Calculated properties

r2SCAN gives RhGaS in Pmn2$_1$ (+2% uniaxial deformation along [010], cell otherwise fixed) (remark: without LO-TO splitting) a highest zone-center phonon frequency of 386 cm-1.
BLYP predicts that ZrFeRhGa in F-43m (remark: without LO-TO splitting) has a highest zone-center phonon frequency of 197 cm-1.
r2SCAN+rVV10 predicts that MoAu2 in C2/c (remark: without LO-TO splitting) has a highest zone-center phonon frequency of 198 cm-1.
PBEsol predicts that delafossite CuGaO2 in R-3m (+1% biaxial strain in the (10-10) plane, other dimensions held) (remark: without LO-TO splitting) has a highest zone-center phonon frequency of 680 cm-1. When unstrained CuGaO2 (rhombohedral delafossite, R-3m) is measured, the highest zone-centre phonon is 729 cm⁻¹ (Raman spectroscopy).
r2SCAN predicts that MgY3O in Pm-3m (on the lattice of MgSc3O) (remark: without LO-TO splitting) has a highest zone-center phonon frequency of 554 cm-1.
PET-OMat-S (machine-learned potential) predicts that CdScAsSe in R3m (remark: without LO-TO splitting) has a highest zone-center phonon frequency of 252 cm-1.
r2SCAN gives Ba$_3$SrGa$_4$Si$_4$ in P-6m2 (-2.25% uniaxial deformation along [0001]) (remark: without LO-TO splitting) a highest zone-center phonon frequency of 350 cm-1.
WC gives Mg$_2$Zr$_2$Cd in I4/mmm (remark: without LO-TO splitting) a highest zone-center phonon frequency of 263 cm-1.
r2SCAN gives YAlN$_2$ in P3m1 (-1% isotropic strain within the (10-10) plane) (remark: without LO-TO splitting) a highest zone-center phonon frequency of 736 cm-1.
r2SCAN predicts that Ca4Po3Te in Pm-3m (+3.6% biaxial strain in the (001) plane, other dimensions held) (remark: without LO-TO splitting) has a highest zone-center phonon frequency of 157 cm-1.
PET-OMAD-S+D3(BJ) (machine-learned potential) predicts that KSbS$_2$ in P-3m1 (remark: without LO-TO splitting) has a highest zone-center phonon frequency of 262 cm-1.
r2SCAN gives InCu$_4$Sn in F-43m (remark: without LO-TO splitting) a highest zone-center phonon frequency of 279 cm-1.
r2SCAN gives Rh4Ni in I4/m (at 10 GPa) (remark: without LO-TO splitting) a highest zone-center phonon frequency of 252 cm-1.
PET-MAD-S 1.6 (machine-learned potential) predicts that Mg$_4$LaY in F-43m (-3% isotropic strain within the (110) plane) (remark: without LO-TO splitting) has a highest zone-center phonon frequency of 339 cm-1.
vdW-DF3-opt2 gives KNa$_2$VO$_4$ in I-42m (remark: without LO-TO splitting) a highest zone-center phonon frequency of 808 cm-1.
HSE06 gives ThSiSe in I4/mmm (under +1.5% shear between [110] and [001]) (remark: without LO-TO splitting) a highest zone-center phonon frequency of 326 cm-1.
PBEsol predicts that PbZnO2 in Pnma (at 8 GPa) (remark: without LO-TO splitting) has a highest zone-center phonon frequency of 523 cm-1.
PBEsol predicts that WMoNi$_2$ in Pm (remark: without LO-TO splitting) has a highest zone-center phonon frequency of 285 cm-1.
r2SCAN gives Ga2B2P3Sb in R3m (remark: without LO-TO splitting) a highest zone-center phonon frequency of 752 cm-1.
PBEsol predicts that In$_2$PBi in I-42d (remark: without LO-TO splitting) has a highest zone-center phonon frequency of 299 cm-1.
HSE06 gives RuPtAgAl in F-43m (remark: without LO-TO splitting) a highest zone-center phonon frequency of 250 cm-1.
EAM (force field) gives Ta4AlW5 in P4/mmm (-0.5% biaxial strain in the (001) plane) (remark: without LO-TO splitting) a highest zone-center phonon frequency of 271 cm-1.
PET-OMat-S (machine-learned potential) predicts that SrCaBr$_2$ in R-3m (+1.5% uniaxial deformation along [1-100]) (remark: without LO-TO splitting) has a highest zone-center phonon frequency of 151 cm-1.
r2SCAN predicts that Cu$_2$TiAs$_2$ in P-3m1 (in the unit cell of Cu$_2$HfAs$_2$) (remark: without LO-TO splitting) has a highest zone-center phonon frequency of 202 cm-1.